Simulation summary

- BaZnPF (space group P4/nmm): r²SCAN ΔEf -2.11 eV atom⁻¹
- CdTi2 (space group I4/mmm): GGA-PBE ΔEf -0.08 eV atom⁻¹
- K2P2Pt (space group Cmcm): HSE computed direct band gap 1.37 eV
- CuGdZn (space group Pnma): GGA-PBE total magnetic moment per atom 0.00 μB per atom
- VOs (space group Pm-3m): r²SCAN largest local moment 0.82 μ_B, magnetisation μ0M 0.31 T, magnitude of the spin polarization at the Fermi level 65 %, FM stabilisation energy against the most favourable competing order 40 meV per magnetic atom
- SiO2 (space group P63/mmc): GGA-PBE crystal density 1.55 g/cm3, decomposition energy ΔEd (compound minus competing phases) 26 meV/atom, E_coh 6.36 eV atom⁻¹; vs measured: SiO2 (amorphous, fused quartz glass): density = 2.2 g/cm³ (293 K); SiO2 (phase not stated): cohesive energy = 6.43 eV per atom (heats of formation)
- K2RuBr6 (space group P21/c): r²SCAN atomic volume 31.1 Å^3/atom
- NaB3O5 (space group P1): r²SCAN atomic volume 11.5 Å^3/atom; vs measured: NaB3O5 (P21/c): volume = 11.12 Å³/atom (diffraction)
- Co2Mn3O8 (space group R3m): r²SCAN+U atomic volume 10.8 Å^3/atom; vs measured: Co2Mn3O8 (Pmn21): volume = 10.16 Å³/atom (diffraction)
- F3HgY (space group Pm-3m): GGA-PBE crystal density 6.34 g/cm3, decomposition energy ΔEd (compound minus competing phases) 158 meV/atom, E_coh 4.70 eV atom⁻¹
- MgO12Re2Sr4 (space group R-3m): HSE computed bandgap energy 3.20 eV
- RbK2Au7 (space group Cmmm): r²SCAN ΔEf -0.30 eV atom⁻¹
- CoRb2S4V (space group Fddd): r²SCAN+rVV10 crystal density 3.28 g/cm3, E_coh 4.20 eV atom⁻¹
- CSn3Zr5 (space group P63/mcm): GGA-PBEsol ΔEf -0.77 eV atom⁻¹
- O6Ta3Tm (space group R32): r²SCAN ΔEf -2.98 eV atom⁻¹
- CuKSe (space group P63/mmc): HSE computed direct band gap 1.42 eV